Simulation summary

Q: What does r²SCAN give for Cl6Fr2InTl3 in #38?
A: The lattice constant a is 6.569 Å, the lattice constant b is 6.706 Å, the lattice constant c is 20.61 Å, the density is 5.072 g/cm³ and the mean distance to the nearest neighbour is 3.061 Å.

Q: What does r²SCAN give for MgSc3Ru2 in P4/mmm?
A: The lattice constant a is 3.242 Å, the lattice constant c is 10.80 Å, the density is 5.287 g/cm³ and the mean distance to the nearest neighbour is 2.812 Å.

Task: estimate the r²SCAN result for TlSe-type In0.5Ga0.5Te in #140 (at 4 gigapascals).
Answer: lattice constant a 8.122 Å, lattice constant c 6.628 Å, density 6.680 g/cm³, mean distance to the nearest neighbour 2.799 Å, shortest distance from In to its first shell of neighbours 3.314 Å and longest distance from In to its first shell of neighbours 3.419 Å

Task: estimate the GGA-PBEsol result for ordered GeS0.5Te0.5 in #8 (+0.5% biaxial strain parallel to (001)).
Answer: lattice constant a 7.165 Å, lattice constant b 4.001 Å, lattice constant c 6.781 Å, density 5.525 g/cm³, mean distance to the nearest neighbour 2.588 Å and shortest distance from Te to its first shell of neighbours 2.794 Å

Task: estimate the r²SCAN result for AuB2Ti2 in #65.
Answer: lattice constant a 3.049 Å, lattice constant b 11.39 Å, lattice constant c 3.384 Å, density 8.882 g/cm³ and mean distance to the nearest neighbour 2.118 Å

When MoS2 (hexagonal, P63/mmc) is measured, the density is 4900 kg/m³ (natural molybdenite).
Task: estimate the r²SCAN+rVV10 result for MoS2 in #166.
Answer: lattice constant a 3.191 Å, lattice constant c 18.24 Å, density 4.957 g/cm³, mean distance to the nearest neighbour 2.419 Å and mean distance from Mo to its 6 nearest neighbours 2.419 Å

Q: What does r²SCAN+D3(BJ) give for AlGaS6Zn3 in #160?
A: The lattice constant a is 3.692 Å, the lattice constant c is 53.37 Å, the density is 3.837 g/cm³ and the mean distance to the nearest neighbour is 2.297 Å.

Measurements on MgGeP2 (sphalerite, F-43m) at ambient pressure find a density of 2.92 g/cm³ (298 K, X-ray).
Q: What does HSE give for MgGeP2 in I-42d (at 1.5 GPa)?
A: The lattice constant a is 5.731 Å, the lattice constant c is 10.52 Å, the density is 3.055 g/cm³, the mean distance to the nearest neighbour is 2.368 Å and the mean distance from the P site to its 4 nearest neighbours is 2.419 Å.

When unstrained GeNiPd (PbFCl type, P4/nmm) is measured, a = 3.595, c = 6.272 Å (X-ray diffraction) and the density is 9.74 g/cm³ (X-ray density, X-ray diffraction).
Task: estimate the r²SCAN result for GeNiPd in #129 (under uniaxial strain of +1% in the [110] direction).
Answer: lattice constant a 3.624 Å, lattice constant c 6.193 Å, density 9.709 g/cm³, mean distance to the nearest neighbour 2.391 Å, shortest distance from Ni to its first shell of neighbours 2.358 Å and longest distance from Ni to its first shell of neighbours 2.578 Å

In the lab, unstrained S2W (3R, R3m) shows a = 3.162, c = 18.35 Å and a density of 7.73 g/cm³.
Task: estimate the HSE06+D3 result for 3R-S2W in #160 (under uniaxial strain of -0.8% in the [1-100] direction).
Answer: lattice constant a 3.127 Å, lattice constant c 18.95 Å, density 7.658 g/cm³, mean distance to the nearest neighbour 2.385 Å, shortest distance from S to its first shell of neighbours 2.385 Å and longest distance from S to its first shell of neighbours 2.391 Å

Task: estimate the r²SCAN result for CuMgZr4 in #123.
Answer: lattice constant a 3.169 Å, lattice constant c 12.71 Å, density 5.890 g/cm³ and mean distance to the nearest neighbour 2.993 Å

Task: estimate the r²SCAN result for Pb4S3Se2Sn in #44.
Answer: lattice constant a 4.256 Å, lattice constant b 6.038 Å, lattice constant c 21.32 Å, density 7.284 g/cm³, mean distance to the nearest neighbour 2.976 Å and mean distance from Se to its 6 nearest neighbours 3.043 Å

Q: What does HSE give for KAgZn3O4 in Cm?
A: The lattice constant a is 11.99 Å, the lattice constant b is 3.333 Å, the lattice constant c is 8.471 Å, the density is 5.472 g/cm³, the mean distance to the nearest neighbour is 2.057 Å and the β of the conventional cell is 133.1 °.

Task: estimate the GGA-PBEsol result for Au2SbSn in #166.
Answer: lattice constant a 4.010 Å, lattice constant c 19.43 Å, density 11.68 g/cm³ and mean distance to the nearest neighbour 2.825 Å

Task: estimate the rVV10 result for F4N2Ta in #2 (under uniaxial strain of +1.5% in the [001] direction).
Answer: lattice constant a 3.439 Å, lattice constant b 4.595 Å, lattice constant c 7.548 Å, density 3.977 g/cm³, mean distance to the nearest neighbour 1.727 Å and shortest distance from N to its first shell of neighbours 1.104 Å

Q: What does r²SCAN+D3(BJ) give for HfTe6Ti2 in #162?
A: The lattice constant a is 6.669 Å, the lattice constant c is 6.608 Å, the density is 6.783 g/cm³, the mean distance to the nearest neighbour is 2.788 Å, the shortest distance from Hf to its first shell of neighbours is 2.848 Å and the longest distance from Hf to its first shell of neighbours is 2.848 Å.

Task: estimate the r²SCAN result for Ag3NbS2SeTe in #8 (-1% biaxial strain parallel to (001)).
Answer: lattice constant a 8.329 Å, lattice constant b 8.947 Å, lattice constant c 6.194 Å, density 4.951 g/cm³, mean distance to the nearest neighbour 2.469 Å and shortest distance from Te to its first shell of neighbours 2.735 Å

Q: What does r²SCAN give for ordered Mg0.4Zn0.6S0.2Se0.8 in #160?
A: The lattice constant a is 4.035 Å, the lattice constant c is 49.81 Å, the density is 4.203 g/cm³ and the mean distance to the nearest neighbour is 2.447 Å.

When Pt3V (Pm-3m) is measured, a = 3.87 Å (diffraction).
Q: What does r²SCAN give for Cu3Au-type Pt3V?
A: The lattice constant a is 3.898 Å, the density is 17.84 g/cm³, the mean distance to the nearest neighbour is 2.756 Å, the shortest distance from Pt to its first shell of neighbours is 2.756 Å and the longest distance from Pt to its first shell of neighbours is 2.756 Å.

Task: estimate the GGA-PBEsol result for PbSSn2Te2 in #8.
Answer: lattice constant a 7.548 Å, lattice constant b 4.357 Å, lattice constant c 10.63 Å, density 6.953 g/cm³, mean distance to the nearest neighbour 3.026 Å and mean distance from Pb to its 6 nearest neighbours 3.091 Å

Task: estimate the r²SCAN result for AgTi4 in #139.
Answer: lattice constant a 2.911 Å, lattice constant c 20.29 Å, density 5.784 g/cm³, mean distance to the nearest neighbour 2.851 Å, shortest distance from Ti to its first shell of neighbours 2.836 Å and longest distance from Ti to its first shell of neighbours 2.950 Å

Task: estimate the r²SCAN result for InPtZn in #216.
Answer: lattice constant a 6.173 Å, density 10.60 g/cm³ and mean distance to the nearest neighbour 2.673 Å

Task: estimate the GGA-PBEsol result for ordered PbS0.25Se0.5Te0.25 in #99.
Answer: lattice constant a 4.342 Å, lattice constant c 12.42 Å, density 8.127 g/cm³ and mean distance to the nearest neighbour 2.943 Å

Q: What does r²SCAN give for TaAl in Cmmm?
A: The lattice constant a is 3.784 Å, the lattice constant b is 4.168 Å, the lattice constant c is 4.195 Å, the density is 10.44 g/cm³ and the mean distance to the nearest neighbour is 2.815 Å.

Task: estimate the GGA-PBEsol result for Ag3F7Si in #8 (+1.5% biaxial strain parallel to (100)).
Answer: lattice constant a 8.486 Å, lattice constant b 7.185 Å, lattice constant c 5.884 Å, density 5.258 g/cm³, mean distance to the nearest neighbour 1.877 Å and shortest distance from F to its first shell of neighbours 1.685 Å

In the lab, unstrained CdK2S4Sn (monoclinic) shows a density of 3.209 g/cm³ (calculated from lattice parameters, X-ray).
Task: estimate the r²SCAN result for CdK2S4Sn in #121 (+1.5% biaxial strain parallel to (110)).
Answer: lattice constant a 7.823 Å, lattice constant c 6.864 Å, density 3.460 g/cm³, mean distance to the nearest neighbour 2.666 Å, shortest distance from Cd to its first shell of neighbours 2.609 Å and longest distance from Cd to its first shell of neighbours 2.613 Å

Experimentally, unstrained MoTe2 (hexagonal, P63/mmc) has a density of 7.7 g/cm³ (298 K). Experimentally, unstrained MoTe2 (trigonal prismatic coordination, P63/mmc) has a = 3.517 Å.
Q: What does r²SCAN+rVV10 give for 2H-MoTe2 in P63/mmc (+1% biaxial strain in the (0001) plane)?
A: The lattice constant a is 3.582 Å, the density is 7.429 g/cm³, the mean distance to the nearest neighbour is 2.731 Å, the shortest distance from Mo to its first shell of neighbours is 2.731 Å and the longest distance from Mo to its first shell of neighbours is 2.731 Å.

In experiments on CdO3Sn (R-3), a = 5.453, c = 14.96 Å. In experiments on CdO3Sn (perovskite type, Pnma), the density is 7.615 g/cm³ (X-ray cell volume).
Task: estimate the r²SCAN result for ilmenite CdO3Sn in #148.
Answer: lattice constant a 5.490 Å, lattice constant c 15.06 Å, density 7.071 g/cm³ and mean distance to the nearest neighbour 2.092 Å

Experiment gives unstrained Cu3Al (DO_3, Fm-3m) a = 5.84 Å.
Q: What does r²SCAN give for beta1-Cu3Al in Fm-3m (+1.5% uniaxial strain along [111])?
A: The lattice constant a is 5.801 Å, the density is 7.406 g/cm³, the mean distance to the nearest neighbour is 2.502 Å, the shortest distance from Cu to its first shell of neighbours is 2.502 Å, the longest distance from Cu to its first shell of neighbours is 2.542 Å and the mean transverse strain is -0.270 %.

When unstrained ILi (NaCl structure, Fm-3m) is measured, the density is 4.115 g/cm³.
Q: What does HSE06+D3 give for ILi in #164 (under uniaxial strain of +1% in the [1-100] direction)?
A: The lattice constant a is 4.637 Å, the lattice constant c is 7.053 Å, the density is 3.412 g/cm³, the mean distance to the nearest neighbour is 2.737 Å, the shortest distance from I to its first shell of neighbours is 2.737 Å and the longest distance from I to its first shell of neighbours is 2.817 Å.

Experimentally, Mg3Nd (Fm-3m) has a = 7.36 Å (β' fcc, precipitate in Mg alloy).
Q: What does GGA-PBEsol give for D03 Mg3Nd?
A: The lattice constant a is 7.374 Å, the density is 3.598 g/cm³, the mean distance to the nearest neighbour is 3.193 Å and the mean distance from Mg to its 8 nearest neighbours is 3.193 Å.

Task: estimate the r²SCAN result for NaSrZnBi in Imm2.
Answer: lattice constant a 5.518 Å, lattice constant b 5.519 Å, lattice constant c 7.804 Å, density 5.379 g/cm³, mean distance to the nearest neighbour 3.378 Å and mean distance from Bi to its 8 nearest neighbours 3.379 Å